RuFe₃ (space group P6₃/mmc) / PBEsol / calculated band gap: 0.00 eV
RhCr₂ (space group Fd3̄m) / HISS / density of states within about 0.4 eV of the Fermi level: 0.398 states/eV per atom
YSiGe (space group P6/mmm), 3 + 3 superlattice / mBEEF (remark: doubtful) / density of states within about 0.4 eV of the Fermi level: 0.500 states/eV per atom
La2Lu2Si2O (space group I4/mmm) / HSE06 / calculated band gap: 0.00 eV
CuIr₂Co₂Fe₃ (space group P4mm), 1/1 superlattice / r2SCAN+SOC / net moment: 1.73 μB per atom
GaAlFe₂Cr₄ (space group Pmmm), 1/1 superlattice / PBEsol / energy of formation: -0.11 eV per atom
MgCdZn2Se4 (space group Pmm2) / PET-OMAD-S (machine-learned potential) / bulk modulus: 55 GPa
CuNiSrGe (space group P6₃mc) / AM05 / density of states within about 0.4 eV of the Fermi level: 0.490 states/eV per atom
CoSi (space group Pnma) / SCAN (remark: doubtful: it includes the strain energy of another functional's geometry) / energy of formation: -0.46 eV per atom [expt.: CoSi (P213): formation enthalpy -0.5203 eV/atom (298 K)]
ErGdB₃C₂ (space group Amm2), 1/1 superlattice / HSE06 / calculated band gap: 0.00 eV
Cd₂ScLaCs₂S₆ (space group C2/m), 1/1 superlattice / PET-OMat-S (machine-learned potential) / energy of formation: -1.40 eV per atom
AuCoCaSiGe (space group Imm2), 1/1 superlattice / HSE06 (remark: doubtful) / energy of formation: -0.47 eV per atom
Ga₂SSe₂ (space group I4₁md) / HSE06 / median energy of the optical transitions: 6.779 eV
PdSr₃Ba₂ (space group Immm) / PBEsol / energy of formation: -0.20 eV per atom
Cu₂NiCoNbTi (space group P3m1), 1/1 superlattice / BEEF-vdW / volume: 13.3 Å³ per atom
Zn₂Eu₂SiGe (space group P6̄m2), 1/1 superlattice / PBEsol / energy of formation: -0.60 eV per atom
Ni₂PtCoIr₄ (space group P4̄m2), 2/2 superlattice / r2SCAN / density: 18.25 g/cm³ / mean distance to the nearest neighbour: 2.606 Å / lattice constant a: 3.711 Å / lattice constant c: 15.06 Å / mean distance from Co to its 12 nearest neighbours: 2.610 Å / mean distance from Pt to its 12 nearest neighbours: 2.665 Å
InAgS₂ (space group R3̄m) / WC / shear modulus (Hill average): 23.08 GPa / Young's modulus (Hill average): 63.30 GPa / elastic constant C11: 132.8 GPa / elastic constant C12: 59.98 GPa / elastic constant C13: 62.55 GPa / elastic constant C33: 105.0 GPa
GaAl₂Co₂ (space group P3̄m1) / RPA@r2SCAN / energy of formation: -0.32 eV per atom
PtMnSe₂S₂ (space group P2/m), 4/4 superlattice / HSE06 / calculated band gap: 0.00 eV
NiSc (space group Pm3̄m) / SevenNet-l3i5 (machine-learned potential) / volume: 15.8 Å³ per atom [expt.: volume 15.94 Å³/atom (diffraction)]
PdCuHf₂ (space group Pmm2), 3/3 superlattice / r2SCAN / energy of formation: -0.42 eV per atom
Ti₄GeBCP (space group P3m1), 1/1 superlattice / LDA / calculated band gap: 0.00 eV
orthorhombic Cu₂GeSe₃ (space group Imm2) / TM / density of states within about 0.4 eV of the Fermi level: 0.187 states/eV per atom
CoMnN₂ (space group P4̄m2), 2/2 superlattice / vdW-DF3-opt2 / calculated band gap: 0.00 eV
CrN (space group Pnma) / LAK / calculated band gap: 0.00 eV
CaO2 (space group I4/mmm) / MACE-MPA-0 (machine-learned potential) / volume: 12.8 Å³ per atom
Pt2Mo-type Ni₂Mo (space group Immm) / optB86b-vdW / density of states within about 0.4 eV of the Fermi level: 0.721 states/eV per atom
Ga₇MgCaSr (space group P4̄m2), 2/2 superlattice / PET-OMat-S (machine-learned potential) / shear modulus (Hill average): 24.07 GPa / Young's modulus (Hill average): 61.58 GPa / elastic constant C11: 74.31 GPa / elastic constant C12: 36.03 GPa / elastic constant C13: 25.55 GPa / elastic constant C33: 95.48 GPa
CrSCl, two-dimensional (2D) nanosheet, bilayer, parallel stacking, Cl over Cl / r2SCAN+rVV10 (remark: doubtful) / ionization potential: 7.01 eV
Mg₂SeS (space group Pmc2₁), 1/1 superlattice / r2SCAN / hole mass (harmonic mean over directions): 1.034 m_e
AuCuBa₄As₂ (space group P4/mmm), 1/1 superlattice / SevenNet-0 (machine-learned potential) / energy of formation: -0.77 eV per atom